* Rb₂CuSbCl₆ (P3̄m1, #164), at 1.5 GPa: GGA-PBEsol unit-cell edge length a 7.017 Å, c-axis length 5.928 Å, calculated density 3.738 g/cm^3, ⟨dNN⟩ 2.727 Å, shortest Sb–neighbor distance in the first coordination shell 2.622 Å, longest Sb–neighbour distance in the first coordination sphere 2.622 Å
* FeCo7 (Pmm2): LDA (remark: doubtful: it includes the strain energy of another functional's geometry) formation energy from the elements 0.07 eV/atom
* Ir₂Pd₄Ge₂Si (Pm, #6): PET-OMat-S (machine-learned potential) formation energy from the elements -0.43 eV/atom
* CuAu-I ordered InGaAs2 (P-4m2), +3% uniaxial strain along [110], other dimensions held: PET-OMat-S (machine-learned potential) lowest Γ-point phonon frequency excluding acoustic modes (imaginary reported as negative) 58.59 cm⁻¹
* BiCl₃ (bismuth(III) chloride), sheet: GGA-PBEsol unit-cell edge length a 6.998 Å, ⟨dNN⟩ 2.721 Å, thickness excluding van der Waals radii 3.109 Å, shortest Cl–neighbor distance in the first coordination shell 2.721 Å, longest Cl–neighbour distance in the first coordination sphere 2.721 Å
* CuAlSn₂P₄ (I4̄, #82): PET-MAD-S 1.6 (machine-learned potential) V/N 22.1 Å³/atom
* La₂CoTiS₆ (P4/mmm, #123): GGA-PBEsol V/N 18.8 Å³/atom
* ordered In₀.₇₅Ga₀.₂₅Te₀.₅Se₀.₅ (P3m1, #156), +2% biaxial strain in the (0001) plane: r2SCAN+D3(BJ) (remark: doubtful: the gap is so narrow that the bands may be crossed or inverted) calculated minimum direct band gap 0.064 eV
* In₇P₂As₅ (R3m, #160): HSE calculated minimum direct band gap 0.590 eV
* ordered Hf₀.₅Zr₀.₅I₄ (P2, #3): PBE+D3(BJ) B0 11 GPa
* cubic double perovskite strontium nickel molybdate: LAK maximum local spin moment 1.699 μ_B; vs expt.: Sr2NiMoO6 (I4/m): ordered moment 1.92 μB (for Ni, 2 K, neutron powder diffraction)
* TaWAl (P6̄m2, #187): GGA-PBE (remark: without LO-TO splitting) highest Γ-point phonon frequency 253 cm⁻¹
* GdPt₃ (Pm3̄m, #221): r²SCAN density of states within about 0.2 eV of the Fermi energy 0.643 states/eV per atom, mean carrier speed at the Fermi energy 4.275 10⁵ m/s, spin polarization near the Fermi level 0.90 %, maximum local spin moment 7.006 μ_B
* LuYOsCu (F4̄3m, #216): GGA-PBEsol calculated density 11.46 g/cm^3, ⟨dNN⟩ 2.899 Å, unit-cell edge length a 6.694 Å, average Cu-site bond length (8 nearest neighbors) 2.899 Å
* HgCdSeTe (P3m1): PW91+U lowest Γ-point phonon frequency excluding acoustic modes (imaginary reported as negative) 24.09 cm⁻¹
* ordered Hf₀.₅Zr₀.₅Se₁.₅Te₁.₅ (Pm, #6): vdW-DF-cx V/N 26.1 Å³/atom